Calculated properties

At the r2SCAN+rVV10 level, rhombohedral Sb₂Se₃ in R-3m shows an atomic volume of 27 A^3/atom. When Sb2Se3 (Pnma) is measured, the volume is 27.09 Å³/atom (diffraction). According to PBE+U, GdTeF in Pnma has an a-axis length of 10.89 angstrom, a lattice constant b of 4.293 angstrom and a lattice parameter c of 6.777 angstrom. According to r2SCAN, anti-CdCl2-type Cs2O in R-3m (+2.4% biaxial strain in the (0001) plane) (remark: doubtful: two programs disagree under PBEsol) has an atomic volume of 35 A^3/atom. Measurements on unstrained Cs2O (R-3m) find a volume of 33.10 Å³/atom (diffraction). At the PBE level, rocksalt MgS in Fm-3m (external pressure of 2.5 GPa) shows an average ε_∞ of 5.373, a mean long-wavelength refractive index of 2.318 and a n_e − n_o of 0.000. When MgS (B1, Fm-3m) at ambient pressure is measured, the refractive index is 2.271 (at 589 nm). When MgS (rock-salt, Fm-3m) at ambient pressure is measured, the electronic permittivity is 5.11. According to PET-OMAD-S (machine-learned potential), TlSe-type InGaSe₂ (-3% (100) biaxial strain) has an atomic volume of 24 A^3/atom. According to PBEsol, Zr₃TiO₈ in I-42m (+1% (110) biaxial strain) has an a-axis length of 5.016 angstrom, a lattice parameter c of 10.49 angstrom, a density of 5.661 g/cm^3, a mean NN distance of 1.976 angstrom, a minimum distance from O to its nearest neighbors of 1.844 angstrom and a longest center-to-vertex distance in the O coordination polyhedron of 2.228 angstrom. According to HSE06, In2SeS in Pmn21 has a computed lowest direct bandgap of 2.137 eV. At the PBEsol level, CrN in I4/mmm (+1% (001) biaxial strain) shows an atomic volume of 9 A^3/atom. When unstrained CrN (Fm-3m) is measured, the volume is 8.92 Å³/atom (diffraction). According to PBE, CaPd₂Si₂ in I4/mmm (remark: without LO-TO splitting) has a highest Γ-point phonon frequency of 366 cm^-1. According to SevenNet-l3i5 (machine-learned potential), LuGaAl2O6 in R3 has a ΔH_f of -2.8 eV per atom. According to MS2, Sr2HfSnO6 in P4/mbm (remark: doubtful: it includes the strain energy of another functional's geometry) has a relative energy vs. I4/m ordering of 6.653 meV per atom. According to r2SCAN, BAlAsBi in P3m1 (keeping the BAlAsSb lattice) has an electronic DOS in a window of about ±0.2 eV centered on the Fermi energy of 0.337 states/eV per atom and a Fermi velocity averaged over the Fermi surface of 5.477 10⁵ m/s. According to PET-OMat-S (machine-learned potential), TaSi₇C₈ in P3m1 has a minimum optical phonon frequency ω_min at the Γ point (imaginary modes negative) of 58.74 cm^-1. At the r2SCAN level, NbO in Pm-3m shows a computed electronic band gap of 0.0 eV. As measured, it has a band gap of 0 eV (a metal, no gap). According to PET-OMat-S (machine-learned potential), BaPbZr₂O₆ in Pmm2 (+1% uniaxial deformation along [001], cell otherwise fixed) has an elastic strain energy of 0.954 meV per atom and a σ_uniaxial (tensile > 0) of 1.979 GPa. According to PBEsol, SiO₂ in Fd-3m (+2.4% uniaxial deformation along [111], cell otherwise fixed) has a computed electronic band gap of 5.3 eV. Experimentally, unstrained SiO2 (amorphous) has a band gap of 8.9 eV (approximate). At the PBE level, a 2D sheet of V₂O₅ (uniaxial ε = +1.2% along the shortest lattice translation) shows a computed electronic band gap of 2.0 eV. At the PBEsol level, zincblende GaN (+2% (001) biaxial strain) shows a static dielectric constant κ of 11. Experiment gives unstrained GaN (zincblende, F-43m) a static permittivity of 9.4 (300 K). According to LDA, HfZrSi₂O₈ in I-4m2 has an orientationally averaged effective hole mass (harmonic average) of 2.232 m₀. At the PBEsol level, a 2D sheet of SbGaSe₂Te (-0.5% equibiaxial in-plane strain) (remark: doubtful) shows an E_vac − E_VBM of 4.4 eV. According to PBEsol, SnPbZr₂O₆ in Pmm2 has an atomic volume of 14 A^3/atom. According to LDA (VWN), Nb₂Cr₂CN in P4mm (-2.25% (001) biaxial strain) has an electronic DOS in a window of about ±0.2 eV centered on the Fermi energy of 0.346 states/eV per atom. According to HSE06@PBE, In3GaSe3S in P3m1 (+1.2% biaxial strain in the (0001) plane) has a computed electronic band gap of 0.8 eV. According to WC+SOC, fcc Au has an electronic DOS in a window of about ±0.4 eV centered on the Fermi energy of 0.300 states/eV per atom.